Simulation summary

At the r²SCAN+D3(BJ)-ATM level, ZrSnBr8 (P2) (remark: doubtful) shows a conduction-band effective mass of 2.40 m_0.
According to RS-DDH, Ar (Pm-3n, no. 223) (pressurized to 1.5 GPa) has a calculated minimum direct energy gap of 13.52 eV. In the lab, Ar (Fm-3m) at ambient pressure shows a band gap of 14.2 eV (exciton series limit in absorption and reflection).
At the GFN1-xTB (tight binding) level, 3R-WS2 (+4.5% [1-100]/[11-20] shear strain) shows a ΔE vs. the undeformed cell of 8.998 meV atom⁻¹ and a stress in shear of 3.780 GPa.
At the HSE06 level, RbLiCl2 (Cmcm) shows a calculated band-gap energy of 6.52 eV.
According to GGA-PBEsol, CdSb-type ZnAs (ε_[010] = -0.8%, uniaxial) has a mean atomic volume of 18.9 A^3/atom. In experiments on unstrained ZnAs (Pbca), the volume is 19.49 Å³/atom (300 K, diffraction).
At the r²SCAN level, Nb4VCrC2N4 (Cm, no. 8) (under biaxial strain of +3% in the (100) plane, other dimensions fixed) shows a density of states within about 0.4 eV of the Fermi energy of 0.401 states/eV per atom, a ΔE vs. the undeformed cell of 43.12 meV atom⁻¹ and a mean in-plane stress (negative in compression) of 21.05 GPa.
At the HSE06 level, AgGeSiAs2P (P1, no. 1) shows a mean atomic volume of 21.9 A^3/atom.
According to GGA-PBEsol, Sr2Bi2O2Te3 (C2/m, no. 12) (remark: doubtful) has a static dielectric constant of 39.0.
According to vdW-DF, ordered AgIn0.5Al0.5Se2 (I-4, no. 82) has a calculated minimum direct energy gap of 0.836 eV.
According to DD-PBE0, BeO (P4_2/mnm, no. 136) has a calculated band-gap energy of 10.67 eV. Experimentally, BeO (P63mc) has a band gap of 10.6 eV.
According to LDA, NaSbS (P2_1/m, no. 11) has a mean atomic volume of 27.1 A^3/atom.
According to HSE06, Mg3Hf2ZrIr3In3 (Imm2, no. 44) has a maximum zone-centre vibrational frequency of the computational cell of 314.2 cm⁻¹ and a mixing energy relative to MgZrIrIn and MgHfIrIn in the F-43m structure of -0.400 meV atom⁻¹.